DFT results

[vdW-DF] In5AlP6 in P-4m2, at 1.5 GPa (remark: doubtful: the result may owe much to the strain of another method's geometry): calculated band gap = 1.27 eV
[PBEsol] In5Cl9 in R-3c, +1.2% biaxial strain in the (0001) plane (remark: doubtful): directional harmonic mean hole mass ⟨1/m_h*⟩⁻¹ = 2.988 m_e
[PBE+D3(BJ)] Ta2WS6 in Cm, +2% biaxial strain in the (001) plane: longest S bond length in the first coordination shell = 2.476 angstrom, strain perpendicular to the (001) plane = -0.581 %
[revPBE+D3] Cd2Zn3SeTe4 in #44: mean atomic volume = 29.4 A^3/atom
[r2SCAN] LiNbO3-type InFeO3 in #161, under biaxial strain of -1% in the (11-20) plane (remark: not the ground state): largest atomic spin magnetic moment = 4.146 μB, strain energy = 2.117 meV per atom, half-trace of the in-plane stress tensor (compression negative) = -2.720 GPa
[PBE] Hf2ZrTi2N5 in #8, under biaxial strain of +2.4% in the (010) plane: longest N bond length in the first coordination shell = 2.347 angstrom, strain perpendicular to the (010) plane = -1.075 %
[SevenNet-0 (machine-learned potential)] K2TaNbS6 in #225: mean atomic volume = 22.8 A^3/atom
[MACE-MPA-0 (machine-learned potential)] Y2SbTe2S in #164 (remark: without LO-TO splitting): ω_max(Γ) = 259 cm^-1
[PBEsol] SiGe in #51 (remark: without LO-TO splitting): ω_max(Γ) = 486 cm^-1 [experiment: Si0.5Ge0.5 (diamond-type random alloy, Fd-3m): highest zone-centre phonon = 490 cm⁻¹ (film, 300 K, Raman scattering)]
[PBEsol] InGaO3 in #8, ε = +1.5% along [010], all other strain components zero: calculated E_g (direct) = 1.386 eV [experiment: unstrained InGaO3 (β-Ga2O3 type, C2/m): band gap = 3.3 eV (approximate)]
[MACE-MPA-0 (machine-learned potential)] Li2PbO3 (lithium metaplumbate) in #36: E_form = -1.54 eV atom⁻¹
[PBE] Cu2WBr6, sheet: electron work function = 4.84 eV